Within PBEsol+DMFT, monoclinic Mo3VS2Se6 (space group Pm) ((001)-plane biaxial strain: +2.4%) is found to have a long-time d-shell moment in the paramagnet (maximum over sites) of 0.404 μB, a maximum instantaneous local moment of a d shell of 1.850 μB and a m*/m_band of 1.294. triclinic C6H4ClNO2 (space group P-1) (1.5 GPa) was studied in HSE06+D3, where its V/N equals 10.2 A^3/atom. As measured, C6H4ClNO2 (P-1) at ambient pressure has a volume of 11.01 Å³/atom (90 K, diffraction).